DFT results

La6MoO12 (space group R-3) | r2SCAN meta-GGA | unit-cell edge length a 10.29 Å | length of lattice vector c 9.939 Å | crystallographic density Dx 6.125 g/cm3 | mean nearest-neighbour (NN) spacing 2.189 Å | shortest Mo nearest-neighbour distance 1.948 Å | largest Mo–ligand distance in the first coordination shell 1.948 Å
Ba2RuN2 (space group I4/mmm) | r2SCAN meta-GGA | unit-cell edge length a 4.165 Å | length of lattice vector c 13.07 Å | crystallographic density Dx 5.913 g/cm3 | mean nearest-neighbour (NN) spacing 2.251 Å
In3Ga4As7 (space group R3m) | r2SCAN meta-GGA | unit-cell edge length a 4.141 Å | length of lattice vector c 71.26 Å | crystallographic density Dx 5.403 g/cm3 | mean nearest-neighbour (NN) spacing 2.492 Å
lead(II) titanate (space group P21/m) | r2SCAN meta-GGA | unit-cell edge length a 6.201 Å | b lattice parameter 3.842 Å | length of lattice vector c 6.678 Å | crystallographic density Dx 6.590 g/cm3 | mean nearest-neighbour (NN) spacing 1.915 Å | β angle of the conventional unit cell 106.2 degrees [expt.: PbTiO3 (P4mm): density 7.9 g/cm³ (single crystal)]
3R-tungsten(IV) selenide (space group R3m) | rev-vdW-DF2 | unit-cell edge length a 3.301 Å | length of lattice vector c 19.65 Å | crystallographic density Dx 9.181 g/cm3 | mean nearest-neighbour (NN) spacing 2.538 Å | shortest Se nearest-neighbour distance 2.538 Å | largest Se–ligand distance in the first coordination shell 2.539 Å [expt.: WSe2 (P63/mmc): density 9.2 g/cm³]
K2MgSnTe4 (space group I-42m) | HSE06 hybrid DFT | unit-cell edge length a 8.749 Å | length of lattice vector c 7.323 Å | crystallographic density Dx 4.335 g/cm3 | mean nearest-neighbour (NN) spacing 2.999 Å
YGaAl2N4 (space group Pmm2) | r2SCAN meta-GGA | unit-cell edge length a 3.266 Å | b lattice parameter 6.659 Å | length of lattice vector c 4.529 Å | crystallographic density Dx 4.529 g/cm3 | mean nearest-neighbour (NN) spacing 1.960 Å | shortest Al nearest-neighbour distance 1.913 Å
dinickel phosphide (space group I4/mcm), at 8 GPa | r2SCAN meta-GGA | unit-cell edge length a 5.065 Å | length of lattice vector c 5.060 Å | crystallographic density Dx 7.593 g/cm3 | mean nearest-neighbour (NN) spacing 2.249 Å | mean distance between the phosphorus site and the 10 closest atoms 2.305 Å [expt.: Ni2P (P-62m) at ambient pressure: density 7.33 g/cm³ (300 K)]
ordered Cs0.25K0.25Rb0.5MgP (space group I4mm) | r2SCAN meta-GGA | unit-cell edge length a 6.352 Å | length of lattice vector c 16.10 Å | crystallographic density Dx 2.885 g/cm3 | mean nearest-neighbour (NN) spacing 2.918 Å | shortest Rb nearest-neighbour distance 3.491 Å | largest Rb–ligand distance in the first coordination shell 4.492 Å
Ga3AlPAs3 (space group P3m1), -1% biaxial strain in the (0001) plane | HSE06 hybrid DFT | unit-cell edge length a 3.929 Å | length of lattice vector c 13.12 Å | crystallographic density Dx 4.655 g/cm3 | mean nearest-neighbour (NN) spacing 2.410 Å | shortest Al nearest-neighbour distance 2.425 Å | largest Al–ligand distance in the first coordination shell 2.464 Å
Sr3ZnAl3Si2 (space group P-62m) | r2SCAN meta-GGA | unit-cell edge length a 7.219 Å | length of lattice vector c 4.630 Å | crystallographic density Dx 3.699 g/cm3 | mean nearest-neighbour (NN) spacing 2.887 Å
Y8Si5C (space group I-4), +1.2% biaxial strain in the (001) plane | r2SCAN meta-GGA | unit-cell edge length a 8.686 Å | length of lattice vector c 8.819 Å | crystallographic density Dx 4.311 g/cm3 | mean nearest-neighbour (NN) spacing 2.755 Å | shortest Y nearest-neighbour distance 2.577 Å | largest Y–ligand distance in the first coordination shell 3.641 Å
ordered Hf0.5Zr0.5O2 (space group P-4m2), at 2.5 GPa | r2SCAN meta-GGA | unit-cell edge length a 3.570 Å | length of lattice vector c 5.168 Å | crystallographic density Dx 8.411 g/cm3 | mean nearest-neighbour (NN) spacing 2.063 Å | shortest Zr nearest-neighbour distance 2.069 Å | largest Zr–ligand distance in the first coordination shell 2.069 Å
Mg3Te2S (space group Cc), at 1 GPa | r2SCAN meta-GGA | unit-cell edge length a 7.520 Å | b lattice parameter 13.06 Å | length of lattice vector c 7.485 Å | crystallographic density Dx 3.444 g/cm3 | mean nearest-neighbour (NN) spacing 2.560 Å | shortest Te nearest-neighbour distance 2.758 Å
Ga3AlB3N7 (space group R3m), at 12 GPa | r2SCAN meta-GGA | unit-cell edge length a 2.877 Å | length of lattice vector c 49.93 Å | crystallographic density Dx 5.103 g/cm3 | mean nearest-neighbour (NN) spacing 1.664 Å | shortest Al nearest-neighbour distance 1.806 Å | largest Al–ligand distance in the first coordination shell 1.809 Å
ReFe2Ni (space group P4/mmm), at 2.5 GPa | r2SCAN meta-GGA | unit-cell edge length a 3.555 Å | length of lattice vector c 3.722 Å | crystallographic density Dx 12.59 g/cm3 | mean nearest-neighbour (NN) spacing 2.514 Å | mean distance between the rhenium site and the 12 closest atoms 2.554 Å
NaSbTe2 (space group R-3m) | r2SCAN meta-GGA | unit-cell edge length a 4.401 Å | length of lattice vector c 22.71 Å | crystallographic density Dx 5.231 g/cm3 | mean nearest-neighbour (NN) spacing 3.130 Å [expt.: NaSbTe2 (cubic, Fm-3m): density 5.24 g/cm³ (X-ray density, metastable, quenched)]
Mg2HfO4 (space group Fd-3m), at 8 GPa | r2SCAN meta-GGA | unit-cell edge length a 8.455 Å | crystallographic density Dx 6.398 g/cm3 | mean nearest-neighbour (NN) spacing 1.972 Å | shortest O nearest-neighbour distance 1.940 Å | largest O–ligand distance in the first coordination shell 2.053 Å | ΔV/V0 -4.387 %
magnesium pyrovanadate (space group P-1), -2% biaxial strain in the (010) plane | r2SCAN meta-GGA | unit-cell edge length a 4.832 Å | b lattice parameter 5.471 Å | length of lattice vector c 10.38 Å | crystallographic density Dx 3.369 g/cm3 | mean nearest-neighbour (NN) spacing 1.751 Å | shortest O nearest-neighbour distance 1.628 Å [expt.: Mg2V2O7 (P-1): a = 4.928, b = 5.416, c = 10.67 Å (powder X-ray diffraction, on the paper's own axes); unstrained Mg2V2O7 (triclinic, P-1): density 3.1 g/cm³]
Hg2Zn4SeTe5 (space group P3m1) | r2SCAN meta-GGA | unit-cell edge length a 4.369 Å | length of lattice vector c 21.63 Å | crystallographic density Dx 6.406 g/cm3 | mean nearest-neighbour (NN) spacing 2.635 Å
MoV2S6 (space group R-3), +2.4% uniaxial strain along [11-20] | rVV10 | unit-cell edge length a 5.628 Å | length of lattice vector c 17.54 Å | crystallographic density Dx 3.990 g/cm3 | mean nearest-neighbour (NN) spacing 2.384 Å | shortest Mo nearest-neighbour distance 2.437 Å | largest Mo–ligand distance in the first coordination shell 2.448 Å
stannite Cu2CdGeTe4, at 1.5 GPa | r2SCAN meta-GGA | unit-cell edge length a 6.128 Å | length of lattice vector c 11.88 Å | crystallographic density Dx 6.123 g/cm3 | mean nearest-neighbour (NN) spacing 2.589 Å | shortest Cd nearest-neighbour distance 2.813 Å | largest Cd–ligand distance in the first coordination shell 2.813 Å [expt.: Cu2CdGeTe4 (tetragonal, I-42m) at ambient pressure: a = 6.127 Å (X-ray diffraction), density 6.05 g/cm³]
TiSn3S3Se5 (space group P3m1) | rVV10 | unit-cell edge length a 3.787 Å | length of lattice vector c 23.95 Å | crystallographic density Dx 4.997 g/cm3 | mean nearest-neighbour (NN) spacing 2.661 Å | shortest S nearest-neighbour distance 2.493 Å | largest S–ligand distance in the first coordination shell 2.644 Å
Sc2In3AlN6 (space group C2/m) | r2SCAN meta-GGA | unit-cell edge length a 10.54 Å | b lattice parameter 3.205 Å | length of lattice vector c 9.021 Å | crystallographic density Dx 6.553 g/cm3 | mean nearest-neighbour (NN) spacing 2.194 Å | β angle of the conventional unit cell 114.9 degrees